First-principles data

## TaZrSe4 (P2/m)
PBE+D3(BJ) results
density of states within about 0.2 eV of the Fermi level: 0.372 states/eV per atom

## h-BN (P63/mmc), -1.5% biaxial strain in the (0001) plane
rev-vdW-DF2 results
volume: 8.7 Å³/atom
measured: unstrained BN (P63/mmc): volume 9.04 Å³/atom (diffraction)

## TiMn2Ir5B2 (P4/mbm)
GGA-PBE results
magnetic moment: 0.00 μB/atom

## ordered GaP0.25As0.75 (Pc), +1% biaxial strain in the (010) plane
GFN1-xTB (tight binding) results
energy relative to the unstrained cell: 1.707 meV/atom
mean in-plane stress, positive in tension: 1.156 GPa

## PbBr2 (Cmce), +3% biaxial strain in the (001) plane
r²SCAN+rVV10 results
energy relative to the unstrained cell: 5.421 meV/atom
mean in-plane stress, positive in tension: 0.807 GPa

## Ca2CdZnS4 (P4/mmm)
SevenNet-l3i5 (machine-learned potential) results
volume: 21.4 Å³/atom

## rock-salt NdSe
LDA results
density of states within about 0.2 eV of the Fermi level: 2.582 states/eV per atom
mean Fermi velocity: 0.849 10⁵ m/s
spin polarisation near the Fermi level: 92.46 %
largest spin moment on one atom: 3.845 μB
measured: ordered moment 1.57 μB (cubic, for Nd, 4.2 K)

## Li4Na2HgPb (P4/mmm), +1.6% biaxial strain in the (001) plane, other dimensions held
BLYP results
computed band gap: 0.00 eV

## ordered Mg0.5Zn0.5O (R-3m), +2% uniaxial strain along [0001], other dimensions held
rigid-ion Morse (force field) results
energy relative to the unstrained cell: 3.760 meV/atom
uniaxial stress, positive in tension: 6.426 GPa

## AlOCl (P2/c), on the lattice of FeOCl
LDA results
electron effective mass: 0.37 m_e

## Ta5Ge3 (I4/mcm), +0.5% biaxial strain in the (001) plane
GGA-PBE results
volume: 16.9 Å³/atom

## NbReSSe3 (P3m1)
PBE+D3(BJ) results
magnetic moment: 0.03 μB/atom

## cubic Rb2AgSbCl6, -1.2% biaxial strain in the (111) plane
LDA results
volume: 27.4 Å³/atom

## NaLiBa6N2 (P-6m2), +1% biaxial strain in the (0001) plane
GGA-PBEsol results
lattice constant a: 8.339 Å
lattice constant c: 6.838 Å
density: 3.556 g/cm³
mean distance to the nearest neighbour: 3.002 Å
shortest distance from Na to its first shell of neighbours: 4.180 Å
longest distance from Na to its first shell of neighbours: 4.369 Å

## HfTi4Al2N7 (R3m)
GGA-PBE results
computed band gap: 0.00 eV

## K4BiPO5 (Amm2)
GGA-PBE results
density: 3.141 g/cm³
mean distance to the nearest neighbour: 2.186 Å
lattice constant a: 6.338 Å
lattice constant b: 4.339 Å
lattice constant c: 18.32 Å
mean distance from the P site to its 2 nearest neighbours: 1.562 Å

## 4H-SiC, at 12 GPa, started as P63mc (form 1)
GW (G0W0 from PBE) results
computed smallest direct gap: 4.381 eV
measured: SiC (3C, F-43m) at ambient pressure: smallest direct gap 6.0 eV (298 K)

## ScB3N4 (Pmm2), on the lattice of AlB3N4
LDA results
density of states within about 0.2 eV of the Fermi level: 0.166 states/eV per atom

## TaMo5N6 (C2/m)
MACE-MPA-0 (machine-learned potential) results
lowest optical phonon at the zone centre (negative if imaginary): 100.2 cm⁻¹

## SiSn (P63mc)
GFN1-xTB (tight binding) results
energy relative to the R3m structure: 120.2 meV/atom

## Al3PAs2 (I-4m2)
LAK results
volume: 22.6 Å³/atom

## Ge2SSe, sheet, +2% biaxial strain in its plane
r²SCAN results
remark: doubtful: it relaxed to a cell whose proportions differ from the given one's by over 8%
ionization potential: 5.33 eV

## wurtzite AlAs (P63mc), -1.2% uniaxial strain along [11-20]
GFN1-xTB (tight binding) results
volume: 21.6 Å³/atom
measured: unstrained AlAs (F-43m): volume 22.67 Å³/atom (diffraction)

## rock-salt TiN (Fm-3m)
LDA results
volume: 9.1 Å³/atom
measured: volume 9.51 Å³/atom (diffraction)

## Ag2PdBr4 (P4/mmm), on the lattice of K2PdBr4
GGA-PBEsol results
remark: without LO-TO splitting
highest zone-center phonon: 257 cm-1

## In2GaAlN4 (Cm), +2% uniaxial strain along [100], other dimensions held
PET-OMat-S (machine-learned potential) results
energy relative to the unstrained cell: 4.074 meV/atom
uniaxial stress, positive in tension: 4.759 GPa

## Cs2Ge2Cl3Br3 (Cm)
GGA-PBEsol results
remark: doubtful
mean electronic relative permittivity: 8.592
long-wavelength refractive index (mean over directions): 2.931

## cubic Rb2SnBr6
GGA-PBE results
volume: 37.3 Å³/atom

## ordered Hf0.125Zr0.875N (I4/mmm), +2% uniaxial strain along [100]
GGA-PBE results
volume: 12.2 Å³/atom

## KMnSb (P4/nmm)
GGA-PBE results
computed smallest direct gap: 0.963 eV

## Pb2ZrTiO6 (P4mm)
WC results
computed band gap: 1.63 eV

## InGaPSb (Pmm2)
LDA results
shear modulus (Hill average): 32.19 GPa
Young's modulus (Hill average): 82.27 GPa
Poisson's ratio (Hill average): 0.278
Vickers hardness (empirical estimate): 4.860 GPa
longitudinal speed of sound in a polycrystal: 4.428 km/s
transverse speed of sound in a polycrystal: 2.456 km/s